r2SCAN+D3(BJ) gives C20H10N4S2 in P-1, No. 2 (at 1 GPa) a unit cell dimension a of 3.655 Å, a lattice parameter b of 6.937 Å, a c-axis lattice parameter of 14.79 Å, a mass density of 1.650 g/cc, an average nearest-neighbor distance of 1.200 Å and a distance from hydrogen to the closest atom in its first coordination shell of 1.024 Å.
DFT-r2SCAN predicts that AgBiBr6Rb2 in Fm-3m, No. 225 (under uniaxial strain of +2% in the [111] direction) has a unit cell dimension a of 11.30 Å, a mass density of 4.455 g/cc, an average nearest-neighbor distance of 3.036 Å, a distance from silver to the closest atom in its first coordination shell of 2.799 Å, a distance from Ag to its farthest first-shell neighbor of 2.799 Å and an avg. transverse strain εT of -0.734 %.
DFT-HSE06 predicts that F5K2NaOTi in I4mm, No. 107 has a unit cell dimension a of 5.912 Å, a c-axis lattice parameter of 8.429 Å, a mass density of 2.932 g/cc and an average nearest-neighbor distance of 2.125 Å.
DFT-r2SCAN gives AgCNS in C2/c, No. 15 (under uniaxial strain of -1.5% in the [100] direction) a unit cell dimension a of 8.532 Å, a lattice parameter b of 8.142 Å, a c-axis lattice parameter of 8.205 Å, a mass density of 3.875 g/cc, an average nearest-neighbor distance of 1.525 Å and a distance from sulfur to the closest atom in its first coordination shell of 1.638 Å. When AgCNS (C2/c) is measured, a = 8.792, b = 7.998, c = 8.207 Å (293 K, X-ray diffraction, on the paper's own axes). When unstrained AgCNS (C2/c) is measured, the density is 3.746 g/cm³.
DFT-r2SCAN gives full-Heusler Fe2GeTi a unit cell dimension a of 5.738 Å, a mass density of 8.162 g/cc and an average nearest-neighbor distance of 2.485 Å.
DFT-r2SCAN predicts that Ga3Ni2Y2 in C2/m, No. 12 has a unit cell dimension a of 10.11 Å, a lattice parameter b of 4.006 Å, a c-axis lattice parameter of 6.773 Å, a mass density of 6.848 g/cc, an average nearest-neighbor distance of 2.558 Å and a conventional unit-cell parameter β of 116.9 °.
DFT-r2SCAN gives B27-BTi a unit cell dimension a of 6.104 Å, a lattice parameter b of 3.047 Å, a c-axis lattice parameter of 4.556 Å, a mass density of 4.599 g/cc, an average nearest-neighbor distance of 2.080 Å and a distance from boron to the closest atom in its first coordination shell of 1.811 Å. Experiment gives it a = 6.14, b = 3.06, c = 4.57 Å (polycrystal, Debye-Scherrer X-ray powder diffraction, on the paper's own axes) and a density of 4.5 g/cm³.
DFT-r2SCAN predicts that AsGa8P7 in Fmm2, No. 42 has a unit cell dimension a of 7.743 Å, a lattice parameter b of 15.49 Å, a c-axis lattice parameter of 10.95 Å, a mass density of 4.298 g/cc and an average nearest-neighbor distance of 2.362 Å.
DFT-HSE06 gives Ba2O6SnTi in Fm-3m, No. 225 a unit cell dimension a of 5.728 Å, a c-axis lattice parameter of 8.101 Å, a mass density of 6.713 g/cc and an average nearest-neighbor distance of 2.163 Å.
DFT-HSE06 predicts that AsIn3S3 in Cm, No. 8 has a unit cell dimension a of 13.81 Å, a lattice parameter b of 4.080 Å, a c-axis lattice parameter of 7.158 Å, a mass density of 4.311 g/cc, an average nearest-neighbor distance of 2.469 Å and a conventional unit-cell parameter β of 100.1 °.
DFT-r2SCAN gives Ge5NiPt4Ti5 in R3m, No. 160 (at 1.5 GPa) a unit cell dimension a of 4.152 Å, a c-axis lattice parameter of 50.90 Å, a mass density of 9.450 g/cc, an average nearest-neighbor distance of 2.516 Å, a distance from nickel to the closest atom in its first coordination shell of 2.399 Å and a distance from Ni to its farthest first-shell neighbor of 2.511 Å.
DFT-r2SCAN gives Al5NiTaTi in P4/mmm, No. 123 a unit cell dimension a of 3.791 Å, a c-axis lattice parameter of 8.416 Å, a mass density of 5.799 g/cc and an average nearest-neighbor distance of 2.681 Å.
DFT-r2SCAN gives AuCNb2 in P63/mmc, No. 194 (+2% (11-20) biaxial strain) a unit cell dimension a of 3.196 Å, a c-axis lattice parameter of 14.10 Å, a mass density of 10.72 g/cc, an average nearest-neighbor distance of 2.371 Å, a distance from niobium to the closest atom in its first coordination shell of 2.175 Å and a distance from Nb to its farthest first-shell neighbor of 2.208 Å. As measured, unstrained AuCNb2 (P63/mmc) has a = 3.175, c = 14.062 Å (powder, X-ray diffraction).
DFT-r2SCAN gives AlHf2N5TiW in Imm2, No. 44 (under uniaxial strain of -1% in the [010] direction) a unit cell dimension a of 3.035 Å, a lattice parameter b of 4.318 Å, a c-axis lattice parameter of 15.57 Å, a mass density of 11.16 g/cc, an average nearest-neighbor distance of 2.117 Å and a distance from hafnium to the closest atom in its first coordination shell of 2.153 Å.
DFT-r2SCAN predicts that As2BaHf in P63/mmc, No. 194 has a unit cell dimension a of 4.059 Å, a c-axis lattice parameter of 14.76 Å, a mass density of 7.344 g/cc and an average nearest-neighbor distance of 2.878 Å.
DFT-r2SCAN predicts that anosovite-type N5Ta3 (under uniaxial strain of +1.5% in the [100] direction) has a unit cell dimension a of 3.938 Å, a lattice parameter b of 10.21 Å, a c-axis lattice parameter of 10.27 Å, a mass density of 9.858 g/cc, an average nearest-neighbor distance of 2.003 Å and a distance from nitrogen to the closest atom in its first coordination shell of 1.948 Å. Measurements on N5Ta3 (Cmcm) find a = 3.886, b = 10.212, c = 10.262 Å (diffraction, on the paper's own axes). Measurements on unstrained N5Ta3 (Cmcm) find a density of 9.85 g/cm³.
r2SCAN+D3(BJ) gives C6H8N2O2 in P21/c, No. 14 (+1.2% (001) biaxial strain) a unit cell dimension a of 4.006 Å, a lattice parameter b of 8.997 Å, a c-axis lattice parameter of 8.723 Å, a mass density of 1.513 g/cc, an average nearest-neighbor distance of 1.163 Å and a distance from nitrogen to the closest atom in its first coordination shell of 1.286 Å. In experiments on C6H8N2O2 (P21/c), a = 3.997, b = 8.918, c = 8.925 Å (single crystal, 173 K, single-crystal X-ray diffraction, on the paper's own axes).
DFT-PBEsol predicts that Al4As3N in Amm2, No. 38 (at 4 GPa) has a unit cell dimension a of 3.702 Å, a lattice parameter b of 7.540 Å, a c-axis lattice parameter of 10.48 Å, a mass density of 3.934 g/cc and an average nearest-neighbor distance of 2.161 Å.
DFT-PBEsol predicts that AlCo2Si in Fm-3m, No. 225 (spin-unpolarized) has a unit cell dimension a of 5.553 Å, a mass density of 6.708 g/cc and an average nearest-neighbor distance of 2.405 Å.
DFT-HSE06 predicts that LiNaS2Zn in P3m1, No. 156 (+1.5% (0001) biaxial strain) has a unit cell dimension a of 4.017 Å, a c-axis lattice parameter of 6.740 Å, a mass density of 2.811 g/cc, an average nearest-neighbor distance of 2.461 Å, a distance from sulfur to the closest atom in its first coordination shell of 2.314 Å and a distance from S to its farthest first-shell neighbor of 2.555 Å. Measurements on unstrained LiNaS2Zn (P-3m1) find a density of 2.885 g/cm³ (calculated from X-ray cell).
DFT-PBEsol gives Ag4V in C2/m, No. 12 a unit cell dimension a of 8.990 Å, a lattice parameter b of 4.006 Å, a c-axis lattice parameter of 6.366 Å, a mass density of 9.840 g/cc, an average nearest-neighbor distance of 2.819 Å and a conventional unit-cell parameter β of 134.7 °.
DFT-r2SCAN predicts that AlBi2Ga in Pmm2, No. 25 has a unit cell dimension a of 4.509 Å, a lattice parameter b of 4.509 Å, a c-axis lattice parameter of 18.98 Å, a mass density of 6.644 g/cc, an average nearest-neighbor distance of 2.753 Å and a distance from gallium to the closest atom in its first coordination shell of 2.750 Å.
DFT-r2SCAN gives In3B2As5 in Imm2 a unit cell dimension a of 3.870 Å, a lattice parameter b of 19.40 Å, a c-axis lattice parameter of 5.774 Å, a mass density of 5.675 g/cc, an average nearest-neighbor distance of 2.273 Å and a distance from arsenic to the closest atom in its first coordination shell of 2.085 Å.
DFT-r2SCAN predicts that As2BiCa4Mg2Sb in Cm, No. 8 has a unit cell dimension a of 16.60 Å, a lattice parameter b of 4.429 Å, a c-axis lattice parameter of 7.726 Å, a mass density of 4.031 g/cc, an average nearest-neighbor distance of 2.829 Å and a conventional unit-cell parameter β of 90.24 °.